marcasite-type RuAs2 in Pnnm, +2.4% biaxial strain in the (001) plane / MACE-MPA-0 (machine-learned potential) / atomic volume 17.7 Å3/atom; vs experiment: unstrained RuAs2 (Pnnm): volume 16.61 Å³/atom (diffraction)
SnGeSSe, 2D slab, uniaxial strain ε_xx = -1%, x ∥ shortest lattice vector / PET-OMat-S (machine-learned potential) / ΔE vs. the undeformed cell 0.280 meV atom⁻¹ / uniaxial membrane stress (negative in compression) -0.391 N/m
3R-NbSe2 in R3m / GFN1-xTB (tight binding) / atomic volume 17.6 Å3/atom; vs experiment: volume 21.62 Å³/atom (diffraction)
orthorhombic Ti₈CN₇ in Cmmm, orthorhombic, +3% biaxial strain parallel to (001), zero out-of-plane strain / DFT (r2SCAN) / density of states within about 0.4 eV of the Fermi energy 0.421 states/eV per atom / ΔE vs. the undeformed cell 34.89 meV atom⁻¹ / average in-plane stress (tensile positive) 18.25 GPa
orthorhombic ordered Sn₀.₅Ge₀.₅N in Ima2, orthorhombic, (010) in-plane biaxial strain of -1.5% / DFT (PBE) / unit-cell parameter a 5.622 Å / b-axis lattice constant 7.883 Å / lattice constant c 5.077 Å / ρ_calc 6.475 g/cm³ / nearest-neighbor distance averaged over all atoms 1.962 Å / shortest bond length from N to its first coordination sphere 1.836 Å
orthorhombic ordered GaAs₀.₇₅Sb₀.₂₅ in Pmm2, orthorhombic / LAK (remark: doubtful: it includes the strain energy of another functional's geometry) / heat of formation -0.40 eV atom⁻¹
rhombohedral AlBN₂ in R3m, rhombohedral, (0001) in-plane biaxial strain of +1% / DFT (r2SCAN) / lowest zone-center optical phonon frequency (negative if imaginary) 318.4 cm⁻¹
orthorhombic La₃Sc in Imm2, orthorhombic / DFT (r2SCAN) / maximum distance from Sc to its first-shell neighbors 3.807 Å
monoclinic InAl₅As₆ in Cm, monoclinic, using the InAl₅P₆ cell parameters / HSE06@PBE / theoretical smallest direct gap 2.240 eV
monoclinic PdPt₅GeSi₅ in Pm, monoclinic / DFT (PBE) / density of states within about 0.4 eV of the Fermi energy 0.202 states/eV per atom
trigonal HfZrTiN₃ in P3m1, trigonal, -1% strain applied along the [0001] axis / DFT (PBEsol) / unit-cell parameter a 3.147 Å / lattice constant c 7.559 Å / ρ_calc 9.208 g/cm³ / nearest-neighbor distance averaged over all atoms 2.189 Å / shortest bond length from Zr to its first coordination sphere 2.240 Å / maximum distance from Zr to its first-shell neighbors 2.278 Å
dhcp Al in P63/mmc / MEAM (force field) / atomic volume 16.6 Å3/atom; vs experiment: Al (Fm-3m): volume 16.41 Å³/atom (diffraction)